[r2SCAN+rVV10] B-tantalum(V) oxide: mean atomic volume = 11.8 Å^3/atom; vs measured: Ta2O5 (Pmmm): volume 12.73 Å³/atom (diffraction)
[r2SCAN] Ba4CuInBi4 (Pna21): E_f = -0.86 eV atom⁻¹
[r2SCAN] monoclinic BeMgSiO₄ (Pc): net magnetization = 0.00 μ_B/atom
[r2SCAN+U] orthorhombic CaCr₂O₄ (calcium chromite) (Pmmn): density = 4.22 g/cm³, E_hull (compound itself excluded from the hull) = 11 meV/atom; vs measured: CaCr2O4 (β, Pnma): density 4.87 g/cm³